First-principles data

## MnFeAu4Zn2 (space group P4/mmm)
PBEsol results
net spin moment: 0.86 μ_B/atom

## NiAs-type AlAs (space group P6$_3$/mmc), -2% biaxial strain in the (0001) plane
CHGNet 0.3.0 (machine-learned potential) results
strain-induced change in total energy: 4.968 meV/atom
average in-plane normal stress (+ tensile, − compressive): -1.768 GPa

## W$_3$S$_2$Se$_2$Te$_2$ (space group P3m1), -2% biaxial strain in the (0001) plane
HSE12s results
remark: doubtful: the gap is so narrow that the bands may be crossed or inverted
calculated E$_g$: 0.14 eV

## sodium aluminum silicide (NaAlSi) (space group P4/nmm)
r²SCAN+rVV10 results
electronic density of states near the Fermi level (within about 0.2 eV): 0.106 states/eV per atom

## intermetallic Ru$_3$Ni$_2$Cu (space group P3m1)
MACE-MPA-0 (machine-learned potential) results
mean atomic volume: 12.8 Å³ per atom

## lanthanum platinum phosphide (La$_2$PtP$_2$) (space group P6$_3$/mmc)
SevenNet-l3i5 (machine-learned potential) results
bulk modulus B: 91 GPa

## Zr$_2$Ti$_5$C$_3$N$_4$ (space group R3m), +1.2% biaxial strain in the (0001) plane
TASK results
electronic density of states near the Fermi level (within about 0.4 eV): 0.297 states/eV per atom

## sodium niobium oxide (Na$_3$NbO$_8$) (space group I-42m)
PBEsol results
lowest zone-center optical phonon frequency (negative if imaginary): -54.09 1/cm
relative permittivity ε$_r$ (electronic contribution, averaged over directions): 2.885
static refractive index n(0) averaged over directions: 1.698

## Mg$_3$ZnSTeSe$_2$ (space group Amm2), on the lattice of Cd3ZnSTeSe2
B1WC results
calculated minimum direct band gap: 1.736 eV

## Zr6RuS (space group P-1)
PBEsol results
lowest zone-center optical phonon frequency (negative if imaginary): 69.59 1/cm

## As$_2$O$_3$ (space group R3m)
AFQMC results
E$_{coh}$: 4.080 eV/atom
experiment: As2O3 (phase not stated): cohesive energy 4.16 eV per atom (heats of formation)

## barium lanthanum aluminum oxide (BaLaAlO$_4$) (space group I4mm)
optB88-vdW results
remark: doubtful
reciprocal of the direction-averaged inverse hole effective mass: 1.302 m_0

## intermetallic RhPdBi (space group P4/nmm)
PBEsol results
mean atomic volume: 18.3 Å³ per atom

## Ag$_9$NTe$_3$ (space group Pm-3m)
PBEsol results
mean atomic volume: 20.1 Å³ per atom

## PuNi3 (space group Pm-3m)
PBEsol results
mean atomic volume: 13.5 Å³ per atom
experiment: PuNi3 (R-3m): volume 14.64 Å³/atom (diffraction)

## gallium aluminum phosphide (GaAlP$_2$) (space group P3m1), -2% biaxial strain in the (0001) plane
LDA results
reciprocal of the direction-averaged inverse hole effective mass: 0.323 m_0
strain-induced change in total energy: 10.72 meV/atom
average in-plane normal stress (+ tensile, − compressive): -4.315 GPa